Task: estimate the r2SCAN result for CsLuInF$_7$ (P4mm).
Answer: formation energy per atom -3.46 eV/atom

Q: What does r²SCAN+rVV10 give for Au$_2$BiP$_2$ (C2/m)?
A: The formation energy per atom is -0.09 eV/atom.

Q: What does r2SCAN give for AcTaO$_4$ (P2$_1$/c)?
A: The formation energy per atom is -3.52 eV/atom.

In experiments on BaO (Fm-3m), the formation enthalpy is -548 kJ/mol (298.15 K).
Task: estimate the r2SCAN result for BaO (P4/nmm).
Answer: formation energy per atom -2.65 eV/atom

Measurements on Cd(OH)Cl (P63mc) find a formation enthalpy of -498 kJ/mol (powder, 298 K, observed value from the National Bureau of Standards thermochemical tables).
Task: estimate the r²SCAN+rVV10 result for Cd(OH)Cl (P6$_3$mc).
Answer: formation energy per atom -1.33 eV/atom

Task: estimate the r2SCAN result for Ba2LaTe2I3 (Pbam).
Answer: formation energy per atom -1.94 eV/atom

Q: What does r²SCAN+rVV10 give for RbICl$_4$ (C2/c)?
A: The formation energy per atom is -1.07 eV/atom.

Q: What does r2SCAN give for CdZn$_3$S$_4$ (P$\bar{4}$3m)?
A: The formation energy per atom is -0.92 eV/atom.

Task: estimate the HSE06+D3 result for SrMgS4 (I422).
Answer: formation energy per atom -1.24 eV/atom

Task: estimate the r2SCAN result for BaHgTiSe$_4$ (I$\bar{4}$).
Answer: formation energy per atom -1.26 eV/atom

Q: What does r²SCAN+rVV10 give for Cs$_2$AuOH (P2$_1$/m)?
A: The formation energy per atom is -0.97 eV/atom.

As measured, ReO3 (Pm-3m) has a formation enthalpy of -605 kJ/mol (298 K).
Task: estimate the r2SCAN result for ReO$_3$ (I4$_1$/amd).
Answer: formation energy per atom -1.44 eV/atom